## AsBi₃Se₂ (space group C2/c), wavelength: 555, thickness: 200
DFT-PBEsol results
yellowness b*: -1
chroma C*: 1
share of sunlight that a flat surface absorbs: 21 %
transmittance of daylight through a film 200 nm thick: 0.00 %
width of the hyperbolic range of photon energy: 0.00 eV
contrast of the reflectance between polarisations at 555 nm: 5 points

## Gd2Cl3 (space group C2/m)
DFT-r2SCAN results
volume: 27 Å³/atom
expt.: volume = 26.74 Å³/atom (diffraction)